First-principles data

| Compound | Space group | System | Functional | Remark | Result | measured |
|---|---|---|---|---|---|---|
| trigonal Pd$_3$P$_2$S$_8$ (palladium thiophosphate) | P$\bar{3}$m1 | under uniaxial strain of +3% in the [1$\bar{1}$00] direction, other dimensions fixed | GLLB-SC | - | effective mass of electrons 1.10 m_0 | - |
| simple cubic selenium | Pm$\bar{3}$m | at a pressure of 4 GPa | PBEsol | - | density 6.340 g/cm^3; mean nearest-neighbour (NN) spacing 2.745 Å; shortest distance between selenium and a neighbouring atom 2.745 Å | Se (gray, P3121) at ambient pressure: density = 4.809 g/cm³ (298 K) |
| orthorhombic SnGeO$_2$ | Cmc2$_1$ | at a pressure of 4 GPa | rev-vdW-DF2 | - | lattice constant a 4.581 Å; cell length b 4.804 Å; cell length c 10.83 Å; density 6.225 g/cm^3; mean nearest-neighbour (NN) spacing 1.989 Å; shortest bond length from Sn to its first coordination sphere 2.164 Å | - |
| tetragonal PTO | - | - | WC | - | computed minimum direct band gap 2.192 eV | - |
| monoclinic K$_6$TaNbSe$_{16}$ | C2 | +2% (001) biaxial strain | PBE | - | longest Nb–neighbour distance in the first coordination sphere 2.684 Å; strain along the (001) plane normal -2.374 % | - |
| In3GaPAs3 | Pmm2 | - | PBEsol | - | V/N 26.1 Å³ per atom | - |
| orthorhombic B$_3$N$_2$P | Imm2 | uniaxially strained by -0.8% along [100] | r2SCAN | - | longest N–neighbour distance in the first coordination sphere 1.657 Å; mean lateral strain ε$_{lat}$ 0.087 % | - |
| tetragonal LiFePO$_4$ (LFP) | I$\bar{4}$ | in the ferromagnetic phase | PBE | - | V/N 12.4 Å³ per atom | LiFePO4 (Pnma): volume = 10.40 Å³/atom (293 K, diffraction) |
| wurtzite SiGe | P63mc | -4.5% uniaxial strain along [11-20], other dimensions held | PBE | - | mean nearest-neighbour (NN) spacing 2.369 Å; shortest bond length from Si to its first coordination sphere 2.369 Å; longest Si–neighbour distance in the first coordination sphere 2.414 Å | - |
| Sn2GeSi | Pm | - | PBE+D3 | - | V/N 28.7 Å³ per atom | - |
| LaFe3Sn2 | P6/mmm | - | PET-OMat-S (machine-learned potential) | - | arithmetic mean of the Voigt and Reuss shear moduli 48.03 GPa; VRH-averaged elastic modulus E 119.1 GPa; stiffness matrix element C11 150.2 GPa; stiffness matrix element C12 59.78 GPa; stiffness matrix element C13 30.56 GPa; stiffness matrix element C33 146.1 GPa | - |
| Cr2AlGaO6 | R3 | - | PET-OMat-S (machine-learned potential) | not the ground state; without LO-TO splitting | highest phonon wavenumber at q = 0 (without LO–TO splitting) 673 cm-1 | - |
| MgTiO3 | C2/m | +3% biaxial strain in the (001) plane | r2SCAN | - | effective mass of electrons 4.57 m_0 | - |
| tetragonal Pb$_3$CGe$_2$ | I$\bar{4}$m2 | - | PET-OMat-S (machine-learned potential) | without LO-TO splitting | highest phonon wavenumber at q = 0 (without LO–TO splitting) 386 cm-1 | - |
| monoclinic HfNbNO$_3$ | P2$_1$ | (001) in-plane biaxial strain of -1.5%, no out-of-plane cell relaxation | r2SCAN | - | mean nearest-neighbour (NN) spacing 1.994 Å; shortest bond length from Nb to its first coordination sphere 1.925 Å; longest Nb–neighbour distance in the first coordination sphere 2.185 Å | - |
| tetragonal TlCu$_4$Se$_3$ | P4/mmm | uniaxially strained by -3% along [001] | LDA | - | average DOS within approximately ±0.2 eV of the Fermi level 0.348 states/eV per atom; elastic strain energy 2.252 meV per atom; uniaxial normal stress (compression negative) -1.019 GPa | - |
| orthorhombic Ta$_3$NbC$_3$Si | Immm | - | PET-OMAD-S (machine-learned potential) | - | arithmetic mean of the Voigt and Reuss shear moduli 121.1 GPa; VRH-averaged elastic modulus E 311.9 GPa; ν$_{VRH}$ 0.288; isotropic aggregate V$_P$ 5.889 km s⁻¹; S-wave velocity of the polycrystalline material 3.213 km s⁻¹; Debye temperature derived from elastic moduli 461.1 K | - |
| monoclinic CaTlInN$_2$ | Cm | - | PBEsol | doubtful: the gap is so narrow that the bands may be inverted | directional harmonic mean hole mass ⟨1/m$_h$*⟩⁻¹ 0.531 m_0 | - |
| orthorhombic CoAuAg$_2$ | Pmm2 | in the ferromagnetic phase | PBE | doubtful: it includes the strain energy of another functional's geometry | formation energy per atom 0.27 eV atom⁻¹ | - |
| Mo2Te3S | - | sheet, +1.2% biaxial strain in its plane | PBEsol | doubtful | CBM depth below vacuum 3.74 eV | - |
| tetragonal Fe (iron) | I4/mmm | +2% (001) biaxial strain | vdW-DF-C09 | - | average DOS within approximately ±0.4 eV of the Fermi level 1.435 states/eV per atom; largest atomic spin magnetic moment 1.434 Bohr magnetons | unstrained Fe (fcc, Fm-3m): ordered moment = 0.7 μB (for Fe, metastable fcc phase) |
| monoclinic Ga$_4$Al$_2$N$_5$Sb | Pm | - | PBEsol | without LO-TO splitting | highest phonon wavenumber at q = 0 (without LO–TO splitting) 704 cm-1 | - |
| 1T-hafnium diselenide | - | +3% (0001) biaxial strain | GW (G0W0@PBEsol) | - | computed minimum direct band gap 1.939 eV | unstrained HfSe2 (1T, P-3m1): smallest direct gap = 2.02 eV (reflectivity) |
| beta-gallium(II) selenide | - | -1% (0001) biaxial strain | PBE+D3(BJ) | - | strain along the (0001) plane normal 0.516 % | - |
| LiBiCl6 | R-3 | +2% uniaxial strain along [0001], other dimensions held | PBEsol | - | lowest zone-center optical phonon frequency (negative if imaginary) 66.56 cm-1 | - |
| trigonal AlSc$_2$N$_3$ | P$\bar{3}$m1 | - | PET-MAD-S 1.6+D3(BJ) (machine-learned potential) | - | K$_0$ 222 GPa | - |
| SnGe | P3m1 | -2% biaxial strain in the (0001) plane | HSE03 | - | computed E$_g$ 0.00 eV | - |
| rhombohedral Mo$_6$SbSe$_8$ | R$\bar{3}$ | - | PET-OMAD-S (machine-learned potential) | - | stiffness matrix element C44 41.22 GPa; ν$_{VRH}$ 0.284; isotropic aggregate V$_P$ 3.948 km s⁻¹; S-wave velocity of the polycrystalline material 2.168 km s⁻¹; Debye temperature derived from elastic moduli 265.0 K | - |
| Sn2CdZnO4 | Cm | - | PET-OMat-S (machine-learned potential) | without LO-TO splitting | highest phonon wavenumber at q = 0 (without LO–TO splitting) 605 cm-1 | - |
| hexagonal MoSeTe | P$\bar{6}$m2 | (0001) in-plane biaxial strain of +3.6%, no out-of-plane cell relaxation | LDA | - | elastic strain energy 32.24 meV per atom; mean in-plane stress (negative in compression) 6.477 GPa | - |
| tetragonal Pb$_3$ZrTi$_2$O$_9$ | P4mm | - | PBE | - | K$_0$ 59 GPa | - |
| tetragonal Ba$_2$TiSnO$_6$ | P4/mmm | uniaxially strained by +4.5% along [110] | PBEsol | doubtful | effective mass of electrons 0.68 m_0 | - |